Calculated properties

Task: estimate the GW (G₀W₀@PBE) result for ZrO2 [P42/nmc] (at 6 GPa).
Answer: calculated Eg (direct) 5.646 eV
Measurements on ZrO2 (tetragonal, P42/nmc) find a smallest direct gap of 5.87 eV (film, nanostructure, 5 nm layers in Al2O3 nanolaminate, Al2O3 absorption subtracted, optical transmission and reflection).

Q: What does PBE give for calcite-type BO3V (biaxially strained by -1% in the (0001) plane)?
A: The net magnetization is 0.40 μB per atom.
In the lab, unstrained BO3V (R-3c) shows a net moment of 0.362 μB/atom (from static magnetisation).

Task: estimate the PBEsol result for rhombohedral BiFeO3 [R3c] (biaxially strained by +1.5% in the (0001) plane).
Answer: largest on-site spin moment 3.631 μ_B, strain energy 4.821 meV atom⁻¹ and average in-plane normal stress (+ tensile, − compressive) 4.463 GPa
As measured, unstrained BiFeO3 (perovskite, R3c) has an ordered moment of 3.7 μB (for Fe, neutron diffraction).

Task: estimate the optB88-vdW result for MoSe8TaW2 [Pmm2].
Answer: E_form -0.63 eV per atom